DFT results

Formula & Space group & System & Theory & Remark & Result & measured \\
\hline
AgNi2Sn & Fm-3m & - & PET-OMAD-S (machine-learned potential) & without LO-TO splitting & highest optical phonon frequency at Γ 212 cm^-1 & - \\
trigonal AlBN2 & P3m1 & -2.25% strain along the [1-100] axis, no transverse cell relaxation & HSE06@PBE & - & calculated band-gap energy 5.4 eV & - \\
In2BAs2Sb & I-4m2 & - & DFT (PBEsol) & - & E_form 0.2 eV atom⁻¹ & - \\
fluorite-type Ga2Pt & Fm-3m & (110) biaxial strain, ε = -1% & PET-MAD-S 1.6 (machine-learned potential) & - & atomic volume 17 Å³ per atom & unstrained Ga2Pt (Fm-3m): volume = 17.21 Å³/atom (diffraction) \\
hexagonal Al2CuPt & P-6m2 & - & DFT (PBEsol) & without LO-TO splitting & highest optical phonon frequency at Γ 343 cm^-1 & - \\
B2 AgMg & Pm-3m & - & DFT-LDA & - & DOS near EF (about ±0.2 eV) 0.269 states/eV per atom; average vF 12.80 10⁵ m/s & - \\
rutile SnO2 & P42/mnm & -1% uniaxial strain along [001] & WC & - & calculated minimum vertical band gap 0.913 eV & unstrained SnO2 (P42/mnm): band gap = 3.6 eV (bulk) \\
B2NP & P-4m2 & -1% uniaxial strain along [001] & HSE06@PBE & - & calculated band-gap energy 1.3 eV & - \\